Cd5S4Se (R-3m) by MACE-MPA-0 (machine-learned potential) -> average volume per atom 21.4 A^3/atom
Ru3Ti2Y (P4/mmm) by DFT (PBEsol) -> K_0 185 GPa
(100)-oriented Ba2OHI surface (C2/m), 6.1 Å film by HSE06 hybrid DFT -> calculated E_g 4.08 eV
Co2NiGe2 (P-6m2) by MACE-MPA-0 (machine-learned potential) (remark: not the ground state) -> elastic tensor component C44 61.40 GPa, polycrystalline Poisson's ratio ν (Hill average) 0.335, longitudinal acoustic velocity (polycrystalline average) 5.607 km/s, shear sound speed (polycrystalline) 2.790 km/s, θ_D^el 396.7 K
(001)-oriented Al8In surface (I4/mmm), 6.0 Å film by HSE06 hybrid DFT -> E_vac − E_F 4.51 eV
Al5GaP6 (P31m) by DFT-LDA -> calculated maximum gap around the Fermi energy 1.585 eV, calculated gap between the highest occupied and lowest unoccupied levels 1.585 eV
ScRb2SbTe4 (P2/m) by DFT (PBEsol) -> polycrystalline shear modulus in the Voigt-Reuss-Hill approximation 17.63 GPa, Hill-averaged Young's modulus 44.37 GPa, Γ-point frequency of the computational cell's topmost phonon branch 206.4 cm-1, polycrystalline Poisson's ratio ν (Hill average) 0.258, longitudinal acoustic velocity (polycrystalline average) 3.267 km/s, shear sound speed (polycrystalline) 1.865 km/s
(001)-oriented SnCdGe2O6 surface (C2/c), 10.5 Å film by HSE06 hybrid DFT -> electron affinity χ 3.53 eV
(001)-oriented ZrSi2O6 surface (C2/c), 5.1 Å film by HSE06 hybrid DFT -> mean nearest-neighbour (NN) spacing 1.678 angstrom, film thickness t from the outermost nuclear positions 4.457 angstrom, minimum distance between any two atoms 1.615 angstrom
pyrite-type tin(IV) oxide (Pa-3), O-site As, 1 in 16 by HSE06 hybrid DFT (remark: doubtful: it includes the strain energy of another functional's geometry) -> ΔE_sub 7.06 eV
(010)-oriented BiSb3Te6 surface (P2_1/m), 4.3 Å film by HSE06 hybrid DFT -> calculated E_g 1.50 eV; vs expt.: bulk BiSb3Te6 (alloy, R-3m): band gap = 0.17 eV (FTIR absorption edge)
AuIrHf4Si4 (P4/m) by DFT-LDA (remark: doubtful: it includes the strain energy of another functional's geometry) -> mixing energy relative to Hf2IrSi2 and Hf2AuSi2 in the P4/mbm structure 13.20 meV per atom
(11-20)-oriented BiCo2O6 surface (P-31m), 4.9 Å film by HISS -> magnetic moment per atom 0.33 Bohr magnetons per atom
CuPtSc (I4mm) by WC -> enthalpy of formation -0.74 eV/atom
In2Si2O7 (C2/m) by AK13 -> calculated maximum gap around the Fermi energy 4.319 eV, calculated gap between the highest occupied and lowest unoccupied levels 4.319 eV
PdBaN (P4_2/mmc) by rev-vdW-DF2 -> average DOS within approximately ±0.4 eV of the Fermi level 0.427 states/eV per atom
LaPd2Sn2 (C2/m), (010) surface, 6.8 Å film by DFT (PBEsol) -> average DOS within approximately ±0.2 eV of the Fermi level 0.682 states/eV per atom
Y5ZrN6 (C2/m), (010) surface, 15.3 Å film by r2SCAN meta-GGA -> E_surf 2.22 J/m^2
Cu3Li12Se2Br13 (Cm), far pair by DFT-LDA (remark: doubtful: the moment doesn't fit the electron count, so bands are partly filled on this k-mesh) -> calculated maximum gap around the Fermi energy 2.459 eV, calculated gap between the highest occupied and lowest unoccupied levels 0.000 eV
Nb3Sc2C4 (C2/m) by HSE06 hybrid DFT (remark: doubtful: it includes the strain energy of another functional's geometry) -> enthalpy of formation -0.79 eV/atom
ZrHfCGe (P-6m2), neutral vacant Hf site, 32-atom cell, from the pure elements by HSE06 hybrid DFT (remark: doubtful: it includes the strain energy of another functional's geometry) -> defect formation energy 4.81 eV
(100)-oriented NbTi4N4 surface (I4/m), 13.3 Å film by HSE03 -> calculated E_g 0.00 eV
CrGe (chromium monogermanide) (P6/mmm), (10-10) facet, 10.0 Å film by r2SCAN meta-GGA -> E_vac − E_F 4.46 eV
GaAl2InP3As (Pm) by r2SCAN meta-GGA -> hole eff. mass (directional harmonic avg.) 0.331 m₀, polycrystalline shear modulus in the Voigt-Reuss-Hill approximation 45.19 GPa, Hill-averaged Young's modulus 114.1 GPa, mixing energy relative to InGa3P3As and InAl3P3As in the Pm structure -2.067 meV per atom, polycrystalline Poisson's ratio ν (Hill average) 0.263, empirical Vickers hardness estimate 6.824 GPa
FeN2 (iron pernitride) (Pnnm), (010) facet, 4.6 Å film by r2SCAN+rVV10 -> average DOS within approximately ±0.2 eV of the Fermi level 0.335 states/eV per atom, DOS spin polarization near E_F 46.64 %, highest spin magnetic moment among all atomic sites 1.766 Bohr magnetons
(100)-oriented ordered ZrIn0.5Al0.5 surface (I4/mmm), 8.6 Å film by optB88-vdW -> calculated E_g 0.00 eV
Pt2Pd3Cu (P4/mmm), (110) surface, 3.9 Å film by r2SCAN meta-GGA -> E_surf 1.90 J/m^2
CaBi2O4 (Fdd2), (010) surface, 8.9 Å film by r2SCAN meta-GGA -> calculated smallest direct gap 2.728 eV
In3Pd12Pt (P4/mmm), In-site Hg (site 1 of 2), 1 in 6 by r2SCAN+SOC -> average DOS within approximately ±0.4 eV of the Fermi level 0.891 states/eV per atom
AlInCu2Pt2Ti2 (P-4m2), neutral vacant Cu site, 32-atom cell, from the pure elements by SG4 -> defect formation energy 0.30 eV
Ba3Nb4O12 (Im-3m), neutral H interstitial, 38-atom cell, from the pure elements by HSE06 hybrid DFT (remark: doubtful: it includes the strain energy of another functional's geometry) -> defect formation energy 0.97 eV
tetragonal diplatinum silicide, Si-site Pb, 1 in 8 by DFT (PBEsol) -> ΔE_sub 3.35 eV